- Sr-Mg-Zn-Ga compound SrMgZnGa<sub>2</sub> in I-4m2, ε<sub>biax</sub> = +1.5% in the (110) plane: mBEEF cell volume per atom 22.5 A^3/atom
- Mg2GaBiO6 in R3, -1.5% biaxial strain in the (10-10) plane: SevenNet-l3i5 (machine-learned potential) cell volume per atom 11.3 A^3/atom
- CuZn2GaTe4 in I-42m: MACE-MPA-0 (machine-learned potential) cell volume per atom 29.2 A^3/atom
- Nb-Mo compound NbMo in Cmm2: PET-OMAD-S (machine-learned potential) cell volume per atom 16.3 A^3/atom
- titanium molybdenum aluminum carbide Ti<sub>5</sub>MoAl<sub>2</sub>C<sub>4</sub> in P3m1: r2SCAN+SOC cell volume per atom 12.5 A^3/atom
- Ti-Ta-Al compound Ti<sub>2</sub>TaAl<sub>3</sub> in P2/m: HSE06 cell volume per atom 16.2 A^3/atom
- Heusler MnPd<sub>2</sub>In: rMS-RPBEl cell volume per atom 16.2 A^3/atom
- Zn<sub>2</sub>PbSiN<sub>4</sub> in Pm: SG4 cell volume per atom 12.5 A^3/atom
- SnS2 in Fd-3m: HSE06 cell volume per atom 23.6 A^3/atom
- lanthanum magnesium platinum germanide LaMgPtGe<sub>2</sub> in I-4m2: optB88-vdW cell volume per atom 20.5 A^3/atom
- zirconium platinum sulfide ZrPt<sub>3</sub>S<sub>8</sub> in P-3m1: rev-vdW-DF2 cell volume per atom 19.5 A^3/atom
- InAl<sub>4</sub>NAs<sub>4</sub> in R3m: PET-MAD-S 1.6 (machine-learned potential) cell volume per atom 21.2 A^3/atom
- TeS<sub>2</sub> in P-3m1: HSE06+D3 cell volume per atom 24.7 A^3/atom
- BaSrCa2Sn2 in Pmn21: HSE06 cell volume per atom 36.8 A^3/atom
- ScB<sub>3</sub>N<sub>4</sub> in P-4m2: optB86b-vdW cell volume per atom 7.6 A^3/atom
- Na<sub>2</sub>Mg<sub>2</sub>SbP in P4mm, SL with (m, n) = (1, 1): PBEsol cell volume per atom 24.0 A^3/atom
- scandium indium aluminum nitride Sc<sub>2</sub>InAlN<sub>4</sub> in Pm, ε<sub>biax</sub> = +1.5% in the (010) plane: PET-OMAD-S (machine-learned potential) cell volume per atom 13.6 A^3/atom
- InGa3BNP4 in Cm: PBEsol cell volume per atom 17.2 A^3/atom
- ordered MgSe<sub>0.25</sub>Te<sub>0.75</sub> in Cmmm: WC cell volume per atom 24.9 A^3/atom
- La-Co-Cd compound LaCoCd<sub>5</sub> in P4/mmm: HSE06 cell volume per atom 24.7 A^3/atom
- cubic VN: r2SCAN cell volume per atom 8.6 A^3/atom; vs experiment: volume = 8.82 Å³/atom (293 K, diffraction)
- calcium magnesium iron oxide CaMgFe<sub>4</sub>O<sub>6</sub> in C2/m: PBEsol cell volume per atom 10.1 A^3/atom
- Sr-Au-Bi compound SrAuBi in I4<sub>1</sub>md: r2SCAN+D3(BJ) cell volume per atom 30.3 A^3/atom; vs experiment: SrAuBi (P63/mmc): volume = 28.80 Å³/atom (diffraction)
- RbSnInBr<sub>4</sub>Cl<sub>2</sub> in C2: r2SCAN+D3(BJ) cell volume per atom 36.0 A^3/atom
- Ca-Mg-Cd-Ga compound Ca<sub>6</sub>MgCd<sub>3</sub>Ga<sub>2</sub> in I4mm: r2SCAN cell volume per atom 27.0 A^3/atom
- Ba2CuAgGe6 in Amm2: LDA cell volume per atom 20.9 A^3/atom
- ordered Al<sub>0.5</sub>Ga<sub>0.5</sub>N in R3m: LDA cell volume per atom 10.7 A^3/atom
- Ta2PtPd in Cmmm, +1.5% biaxial strain in the (001) plane: BEEF-vdW cell volume per atom 16.9 A^3/atom
- InAl3SbAs3 in P3m1: HISS+SOC cell volume per atom 25.5 A^3/atom
- Pt-Sn-Pb compound Pt<sub>2</sub>SnPb in P-6m2: LDA cell volume per atom 20.5 A^3/atom
- ordered Mg<sub>0.5</sub>Zn<sub>0.5</sub>S in I-42d, at 4 GPa: MACE-MPA-0 (machine-learned potential) cell volume per atom 20.5 A^3/atom
- scandium oxide ScO<sub>2</sub> in P-1, uniaxial strain ∥ [001]: +3%: PBEsol cell volume per atom 10.9 A^3/atom